First-principles data

Calculations on rock-salt LuSe (Fm-3m) with PBE+D3 yield a V/N of 22 Å^3/atom. In experiments on it, the volume is 21.67 Å³/atom (diffraction). With r²SCAN, we obtain for TiNb2TaO8 (#6) an a of 4.828 Å, a cell parameter along the b axis of 2.956 Å, a c-axis lattice parameter of 9.689 Å, a theoretical density of 6.516 g/cc, a ⟨d_NN⟩ of 1.968 Å and an interaxial angle β in the conventional cell of 90.81 °. With GGA-PBEsol, we obtain for neutral Cd on the Zn site in ordered Cd0.75Zn0.25Se0.25Te0.75 (#160) (relative to the pure elements, supercell of 32 atoms) an E_f of 0.0 eV. Calculations on a neutral Se-site vacancy (site 2 of 4) in ordered W0.75Mo0.25Se2 (#25) (calculated in a cell of 24 atoms) with rev-vdW-DF2 yield a mean outward displacement of first-shell atoms from the defect site of -0.081 Å and a largest host-atom relaxation distance of 0.100 Å. Calculations on the (0001) surface of beta-Ge3N4 (P63/m) (6.2 Å film) with GGA-PBEsol yield an ionization energy of 6.3 eV. With GGA-PBEsol, we obtain for a (001) slab of MgAl (#10) (d_slab = 22.7 Å) an electron work function of 3.7 eV. Calculations on BiSbSTe2 (#160) with r2SCAN+rVV10 yield a directionally averaged hole effective mass (harmonic mean) of 0.107 m_e. With optB88-vdW, we obtain for a (11-20) slab of Zr2CN (#166) (d_slab = 6.5 Å) (remark: doubtful: it includes the strain energy of another functional's geometry) a surface energy σ of 3.2 J m-2. With r²SCAN, we obtain for tetragonal TlInTe2 (I4/mcm) an a of 8.661 Å and a c-axis lattice parameter of 7.281 Å. As measured, TlInTe2 (I4/mcm) has a = 8.494, c = 7.181 Å (diffraction). Calculations on CdAl2SO3 (#166) with HSE yield a theoretical largest energy gap near the Fermi level of 2.977 eV and a theoretical energy gap between occupied and unoccupied states of 2.977 eV. With GGA-PBEsol, we obtain for S substituting for C in TiMo3C2N2 (P-3m1) (1 in 8) a substitutional energy of -0.1 eV. With LDA, we obtain for a (110) slab of NaCl (d_slab = 5.9 Å) (remark: doubtful: it includes the strain energy of another functional's geometry) a surface energy σ of 0.5 J m-2. In the lab, NaCl (Fm-3m) shows a surface energy of 0.3 J/m² (single crystal). Calculations on a neutral Cu interstitial in PbBi2Te4 (R3m) (28-atom cell, from the pure elements) with PET-OMat-S (machine-learned potential) (remark: doubtful: it includes the strain energy of another functional's geometry) yield an E_f of 0.4 eV. With MACE-MPA-0 (machine-learned potential), we obtain for a neutral S self-interstitial in Hf2S (#194) (24-atom simulation cell, S-rich chemical potentials) an E_f of -1.4 eV. With GGA-PBEsol, we obtain for a (111) slab of CoCu3 (#221) (d_slab = 4.1 Å) a surface energy σ of 1.8 J m-2. With r2SCAN+D4, we obtain for an atomically thin sheet of In2S3 (#166) (2-layer stack) a theoretical band gap E_g of 1.3 eV. When bulk In2S3 (I41/amd) is measured, the band gap is 2.12 eV (powder, optical characterisation). Calculations on a neutral O-site vacancy (site 2 of 2) in ordered ScGa0.5Al0.5O3 (#146) (relative to the pure elements, supercell of 40 atoms) with LAK (remark: doubtful: it includes the strain energy of another functional's geometry) yield an E_f of 6.0 eV. With optB88-vdW, we obtain for TiSi2-type TiGe2 an electronic DOS in a window of about ±0.2 eV centered on the Fermi energy of 0.353 states/eV per atom. With GGA-PBEsol, we obtain for a (0001) thin film of Ag (around 10 angstroms thick, outermost silver swapped out for aluminum) an electronic DOS in a window of about ±0.2 eV centered on the Fermi energy of 0.362 states/eV per atom. With GGA-PBEsol, we obtain for ordered Hg0.8Zn0.2Te (#160) a theoretical band gap E_g of 0.0 eV. Calculations on ordered AlS0.5Se0.5 (#187) with PBE+D3(BJ) yield a bulk modulus K of 33 GPa. Calculations on FeCu4Al5 (#123) with GGA-PBEsol (remark: without LO-TO splitting) yield a highest-frequency Γ mode without LO–TO splitting of 425 cm^-1. Calculations on Al substituting for Zn (site 1 of 3) in Cd3Zn3S5Te (P3m1) (1 in 9) with optB86b-vdW (remark: doubtful) yield a M_tot per cell of 0.440 μB and a largest local spin magnetic moment μ_spin of 0.027 μB. Calculations on TaC (#71) with MACE-MPA-0 (machine-learned potential) yield a V/N of 11 Å^3/atom. Experimentally, TaC (Fm-3m) has a volume of 11.04 Å³/atom (diffraction).